Computed values

## α-Bi2Mo3O12
r2SCAN+rVV10 results
lattice constant a: 7.678 angstrom
length of lattice vector b: 11.364 angstrom
length of lattice vector c: 11.843 angstrom
β: 115.12 degrees

## CsBi3Se5 (Pnma)
revPBE results
lattice constant a: 23.789 angstrom
length of lattice vector b: 4.273 angstrom
length of lattice vector c: 12.707 angstrom
experiment: a = 22.74, b = 4.171, c = 12.472 Å (293 K, diffraction, on the paper's own axes)

## KCu3S2 (C2/m)
HSE06+D3 results
lattice constant a: 14.452 angstrom
length of lattice vector b: 3.836 angstrom
length of lattice vector c: 7.951 angstrom
β: 113.60 degrees
experiment: a = 14.773, b = 3.946, c = 8.182 Å (single crystal, X-ray diffraction, on the paper's own axes)

## defect chalcopyrite ZnGa2S4
AM05 results
lattice constant a: 5.296 angstrom
length of lattice vector c: 10.382 angstrom
experiment: a = 5.27, c = 10.4 Å

## Ca3ZrSi2O9 (P21/c)
DFT (PBEsol) results
lattice constant a: 7.355 angstrom
length of lattice vector b: 10.164 angstrom
length of lattice vector c: 10.381 angstrom
β: 91.12 degrees

## CsYZnSe3 (Cmcm)
DFT (PBE) results
lattice constant a: 4.182 angstrom
length of lattice vector b: 16.276 angstrom
length of lattice vector c: 11.016 angstrom
experiment: a = 4.141, b = 15.815, c = 10.928 Å (153 K, diffraction, on the paper's own axes)

## potassium blue bronze (K3Mo10O30)
r2SCAN meta-GGA results
lattice constant a: 18.465 angstrom
length of lattice vector b: 7.533 angstrom
length of lattice vector c: 10.001 angstrom
β: 118.60 degrees

## Re4Si7 (Cm)
rev-vdW-DF2 results
lattice constant a: 23.237 angstrom
length of lattice vector b: 3.154 angstrom
length of lattice vector c: 8.324 angstrom
β: 92.85 degrees

## Mn2Mo3O8 (P63mc)
r2SCAN meta-GGA results
lattice constant a: 5.783 angstrom
length of lattice vector c: 10.233 angstrom
experiment: a = 5.798, c = 10.271 Å (single crystal, 300 K, single-crystal X-ray diffraction)

## Nowotny–Juza LiZnP
r2SCAN0 results
lattice constant a: 5.706 angstrom
experiment: a = 5.755 Å (MgAgAs type)

## cubic Laves phase GdAl2
vdW-DF2 results
lattice constant a: 8.013 angstrom
experiment: a = 7.903 Å (MgCu2 type (C15), X-ray diffraction)

## monoclinic Li2ZrO3
r2SCAN meta-GGA results
lattice constant a: 5.364 angstrom
length of lattice vector b: 9.035 angstrom
length of lattice vector c: 5.391 angstrom
β: 111.92 degrees
experiment: a = 5.422, b = 9.022, c = 5.419 Å (neutron powder diffraction, on the paper's own axes)

## orthorhombic KCN (Pmmn)
vdW-DF3-opt2 results
lattice constant a: 4.128 angstrom
length of lattice vector b: 6.019 angstrom
length of lattice vector c: 5.279 angstrom
experiment: a = 4.2 Å (neutron diffraction, on the paper's own axes)

## trigonal Te
PBE+D3 results
lattice constant a: 4.312 angstrom
length of lattice vector c: 5.971 angstrom
experiment: a = 4.456, c = 5.927 Å (hexagonal A8, 293 K)

## D03 Fe3Ga
AM05 results
lattice constant a: 5.660 angstrom
experiment: a = 5.812 Å

## KSb (P21/c)
DFT (PBEsol) results
lattice constant a: 7.126 angstrom
length of lattice vector b: 6.942 angstrom
length of lattice vector c: 13.296 angstrom
experiment: a = 7.156, b = 6.917, c = 13.355 Å (diffraction, on the paper's own axes)

## SrIn2O4 (Pnma)
DFT (PBE) results
lattice constant a: 9.965 angstrom
length of lattice vector b: 3.317 angstrom
length of lattice vector c: 11.649 angstrom
experiment: a = 9.809, b = 3.265, c = 11.449 Å (diffraction, on the paper's own axes)

## Pd3Pb (Pm-3m)
revTPSS results
lattice constant a: 4.036 angstrom
experiment: a = 4.035 Å (L1_2)

## KAsSe2 (Cc)
HSEsol results
lattice constant a: 7.737 angstrom
length of lattice vector b: 10.727 angstrom
length of lattice vector c: 12.539 angstrom
β: 107.18 degrees

## Ru2MnGe (Fm-3m)
SCAN results
lattice constant a: 5.942 angstrom
experiment: a = 5.985 Å (L21, 298 K)

## Cs2HgSn3Se8 (P212121)
r2SCAN+D3 results
lattice constant a: 7.984 angstrom
length of lattice vector b: 12.709 angstrom
length of lattice vector c: 18.613 angstrom
experiment: a = 7.92, b = 12.666, c = 18.538 Å (293 K, diffraction, on the paper's own axes)

## GdRh (Pm-3m)
r2SCAN0 results
lattice constant a: 3.467 angstrom
experiment: a = 3.442 Å (CsCl type)

## PbBi2S4 (Pnma)
rev-vdW-DF2 results
lattice constant a: 11.750 angstrom
length of lattice vector b: 4.093 angstrom
length of lattice vector c: 14.596 angstrom
experiment: a = 11.742, b = 4.081, c = 14.522 Å (diffraction, on the paper's own axes)

## LaNi12B6 (Cmc21)
rev-vdW-DF2 results
lattice constant a: 9.571 angstrom
length of lattice vector b: 7.378 angstrom
length of lattice vector c: 11.039 angstrom
experiment: a = 9.598, b = 7.414, c = 11.075 Å (diffraction, on the paper's own axes)

## B2 ScRh
BLYP results
lattice constant a: 3.269 angstrom
experiment: a = 3.206 Å (experimental lattice constant quoted from earlier work)

## bytízite (Cu3SbSe3)
DFT-LDA results
lattice constant a: 7.841 angstrom
length of lattice vector b: 10.396 angstrom
length of lattice vector c: 6.628 angstrom
experiment: a = 7.981, b = 10.604, c = 6.834 Å (powder, X-ray diffraction, on the paper's own axes)

## fluorite TbO2 (Fm-3m), valence configuration includes 4f
r2SCAN0 results
lattice constant a: 5.198 angstrom
experiment: a = 5.22 Å (fluorite type)

## Co4Nb2O9 (P-3c1)
DFT (PBEsol) results
lattice constant a: 5.000 angstrom
length of lattice vector c: 14.139 angstrom
experiment: a = 5.177, c = 14.168 Å (diffraction)

## Ba3Ho2P4S16 (Pbcn)
r2SCAN meta-GGA results
lattice constant a: 19.264 angstrom
length of lattice vector b: 10.334 angstrom
length of lattice vector c: 12.682 angstrom
experiment: a = 19.088, b = 10.248, c = 12.565 Å (293 K, diffraction, on the paper's own axes)

## Bi4Ge3O12 (I-43d)
LAK results
lattice constant a: 10.678 angstrom
experiment: a = 10.524 Å (diffraction)

## ScAg2 (I4/mmm)
r2SCAN+rVV10 results
lattice constant a: 3.515 angstrom
length of lattice vector c: 8.875 angstrom
experiment: a = 3.519, c = 8.992 Å (MoSi2 type)

## alpha-Ta5Si3 (I4/mcm)
rev-vdW-DF2 results
lattice constant a: 6.534 angstrom
length of lattice vector c: 11.879 angstrom
experiment: a = 6.513 Å (T2, tetragonal)